Calculated properties

Crystal	Symmetry	System	Method	Remark	Result	measured
Ba2 Pd1 Se1	No. 166	-	r2SCANh	-	computed band-gap energy 1.46 eV	-
Au5 Mn1	No. 189	pressure: 3 GPa	LDA	-	magnetic moment per atom 0.70 μB per atom	-
Cl6 K2 Sn1	No. 164	-	r2SCAN+rVV10	-	average volume per atom 26.8 A^3/atom	Cl6 K2 Sn1 (P4/mnc): volume = 27.61 Å³/atom (diffraction)
Ir3 Pt1 Sn8	No. 221	-	PBEsol	-	Voigt–Reuss–Hill shear modulus 39.22 GPa; modulus of elasticity (Hill average) 106.7 GPa; C11 182.7 GPa; C12 98.67 GPa; C44 37.46 GPa; ν (Hill average) 0.360	-
Al1 Mn1	No. 221	-	HSE06	-	computed band-gap energy 0.00 eV	-
Bi1 O6 Pb1 Pt1	No. 149	(0001)-plane biaxial strain: -1.2%	PBEsol	-	mean density of states in a window of roughly ±0.2 eV centred on E_F 0.342 states/eV per atom; strain energy E_s 2.623 meV/atom; mean in-plane stress σ_∥ (positive = tensile) -2.540 GPa	-
Be2 Hg1 Mg1 Te4	No. 111	-	MACE-MPA-0 (machine-learned potential)	-	Voigt–Reuss–Hill shear modulus 20.99 GPa; modulus of elasticity (Hill average) 55.03 GPa; maximum phonon frequency at Γ (simulation cell) 460.0 cm^-1; ν (Hill average) 0.311; polycrystalline P-wave velocity 3.749 km s⁻¹; shear sound speed (polycrystalline) 1.963 km s⁻¹	-
Cs2MgI4	I4/mmm	-	PBEsol+D3(BJ)	-	computed band-gap energy 2.63 eV	-
half-Heusler HfRhAs	F-43m	-	PBEsol	-	B_0 167 GPa	-
Hg4ZnSeTe4	R3m	-	Stillinger-Weber (force field)	-	B_0 46 GPa	-
Ru3 Si2 Ta1	No. 123	-	rev-vdW-DF2	doubtful: it includes the strain energy of another functional's geometry	E_form -0.51 eV atom⁻¹	-
Al3 Cu3 S5 Se1	No. 157	-	PET-OMat-S (machine-learned potential)	-	average volume per atom 19.4 A^3/atom	-
In1 N3 Sc2	No. 164	(0001)-plane biaxial strain: -1.2%	LAK	-	average volume per atom 11.9 A^3/atom	-
TaNbGe	Fmmm	-2% uniaxial strain along [001]	SevenNet-0 (machine-learned potential)	-	average volume per atom 17.2 A^3/atom	-
zinc-blende Si0.5Ge0.5	-	(110)-plane biaxial strain: +2.4%	PBEsol	-	strain energy E_s 13.43 meV/atom; mean in-plane stress σ_∥ (positive = tensile) 4.175 GPa	-
Cu1 In3 N2 S2	No. 115	-	HSE06	-	E_form -0.23 eV atom⁻¹	-